formula; symmetry; system; measured; theory; mean atomic volume [Å³/atom]
2H-tungsten(IV) sulfide; P63/mmc, No. 194; -; volume 17.68 Å³/atom (diffraction); DFT (LDA); 17.1
AuAl2; I4/mcm, No. 140; -; AuAl2 (Fm-3m): volume 18.00 Å³/atom (diffraction); DFT-PBEsol; 17.2
ordered GaSb0.25As0.75; P-43m, No. 215; -; -; DFT-PBE; 25.5
ordered GaAs0.75P0.25; Pmm2, No. 25; -; -; GFN1-xTB (tight binding); 23.6
Mg2Zn3O5; Imm2; -3% uniaxial strain along [100]; -; DFT-PBEsol; 11.7
HCrO2; Pm, No. 6; +2.4% uniaxial strain along [001]; unstrained HCrO2 (Pmn21): volume 7.70 Å³/atom (diffraction); DFT-PBEsol; 8.4
ordered GaSe0.5S0.5; P63mc, No. 186; +2% uniaxial strain along [1-100]; -; SevenNet-l3i5+D3(BJ) (machine-learned potential); 23.3
Ti2N2O; Cmc21, No. 36; -; -; DFT-PBE; 16.7
ZnHgMgSe3; P3m1, No. 156; -; -; DFT-PBEsol; 20.6
EuGe2-type CaSi2; P-3m1; -; volume 22.25 Å³/atom (diffraction); DFT-r2SCAN; 21.5
NbTiSr2O6; I4/m, No. 87; -3% biaxial strain in the (001) plane; -; AM05; 12.0
NiPtFeMn; Cmmm, No. 65; at 1.5 GPa; -; MACE-MPA-0 (machine-learned potential); 13.1
CuAu; P-6m2, No. 187; -; CuAu (P4/mmm): volume 14.39 Å³/atom (diffraction); PET-OMAD-S (machine-learned potential); 14.5
Ta2InLuO8; P2, No. 3; -1.5% biaxial strain in the (001) plane; -; DFT (LDA); 11.7
Sc4Al3N7; R-3m; -1.5% biaxial strain in the (0001) plane; -; DFT-r2SCAN; 9.8
ordered Mg0.25Cd0.75S0.375Se0.625; Cm, No. 8; +1% biaxial strain in the (001) plane; -; DFT-r2SCAN; 27.1
PbZrO3 (lead(II) zirconate); Amm2, No. 38; -0.5% biaxial strain in the (010) plane; unstrained PbZrO3 (Amm2): volume 14.36 Å³/atom (diffraction); DFT (LDA); 14.0
Ta2O5 (ditantalum pentoxide); Cmmm, No. 65; +2.4% biaxial strain in the (010) plane; unstrained Ta2O5 (Pmmm): volume 12.73 Å³/atom (diffraction); DFT-PBEsol; 14.3
ordered AlAs0.5Sb0.5; P-4m2, No. 115; -; -; MACE-MPA-0 (machine-learned potential); 26.4
TbNi4B4; P42/n; -; -; DFT-PBE; 10.5
ordered Hf0.5Zr0.5TiMoN3; Pm, No. 6; -; -; DFT-r2SCAN; 10.6
In3N2As; Imm2, No. 44; -2% biaxial strain in the (001) plane; -; SevenNet-l3i5 (machine-learned potential); 19.4
YSc4GaN6; Cmmm; -; -; r2SCAN+rVV10; 11.7
Nb2O5 (diniobium pentoxide); Cmmm, No. 65; -; Nb2O5 (C2/c): volume 11.91 Å³/atom (diffraction); DFT-PBEsol; 13.8